Calculated properties

We ran rev-vdW-DF2+SOC on samarium oxybromide in P4/nmm and found that its calculated band gap E_g is 0.0 eV.

In experiments on TiO2 (P42/mnm), the volume is 10.41 Å³/atom (diffraction). When titanium dioxide in I4₁/amd is calculated with MACE-MPA-0 (machine-learned potential), the average volume per atom is 25 Å³/atom.

When Ta3FeNi in Cmmm (1 + 1 superlattice) is calculated with DFT-r2SCAN, the net magnetic moment μ is 0.4 Bohr magnetons per atom.

We ran PBEsol+SOC on Ce₃CaSe₄ in Cmmm and found that its net magnetic moment μ is 0.3 Bohr magnetons per atom.

When Ga₂Co₂Ir₂FeHf in P4̄m2 is calculated with DFT-PBEsol, the electronic density of states near the Fermi level (within about 0.4 eV) is 0.529 states/eV per atom, the spin polarization ratio near the Fermi energy is -36.74 % and the largest atomic spin magnetic moment is 2.710 Bohr magnetons.

We ran SevenNet-0 (machine-learned potential) on AlCrVNb in Ama2 and found that its θ_D from the mean sound velocity is 395.4 K.

When Ta2NiRh in Pmm2 (1 + 1 superlattice) is calculated with DFT-PBEsol, the electronic density of states near the Fermi level (within about 0.4 eV) is 0.951 states/eV per atom and the maximum zone-centre vibrational frequency of the computational cell is 211.5 cm⁻¹.

We ran PET-MAD-S 1.6 (machine-learned potential) on TaNbWAl in P4mm (1 + 1 superlattice) and found that its G_Hill is 75.29 GPa, its polycrystalline Young's modulus (Hill) is 196.4 GPa, its maximum zone-centre vibrational frequency of the computational cell is 291.3 cm⁻¹, its Poisson's ratio ν_H in the Hill approximation is 0.304, its longitudinal wave velocity of the polycrystalline aggregate is 4.719 km/s and its S-wave velocity of the polycrystalline material is 2.504 km/s.